First-principles data

In experiments on LaFeO3 (orthorhombic perovskite, Pnma), the ordered moment is 4.6 μB (for Fe). With hybrid DFT (HSE06), we obtain for rhombohedral LaFeO3 a largest spin moment on one atom of 4.189 μB.
With hybrid DFT (HSE06), we obtain for LiFeCl4 (space group I-4) (remark: doubtful: it relaxed to a cell whose proportions differ from the given one's by over 8%) a magnetic moment of 0.83 μB per atom.
Calculations on calcium magnesium bismuth nitride (CaMg3Bi2N6) (space group P1) with PET-OMat-S (machine-learned potential) yield a lowest optical phonon at the zone centre (negative if imaginary) of 95.35 cm⁻¹.
With DFT (r2SCAN), we obtain for intermetallic Nb4Pd (space group Fmmm) (remark: without LO-TO splitting) a highest zone-center phonon of 206 cm⁻¹.
With DFT (PBEsol), we obtain for RbInAsH (space group P3m1) a volume of 25.6 Å³ per atom.
With HISS+SOC, we obtain for CaCu2Se2 (space group P-3m1) (remark: without LO-TO splitting) a highest zone-center phonon of 219 cm⁻¹.
Calculations on indium tin fluoride (In2SnF4) (space group I4/mmm) with r2SCAN+rVV10 yield a calculated smallest direct gap of 2.092 eV.
Calculations on InAl7N5AsP2 (space group Pm) (ε_[010] = +2%, uniaxial) with PET-OMAD-S (machine-learned potential) yield a lowest optical phonon at the zone centre (negative if imaginary) of 61.97 cm⁻¹.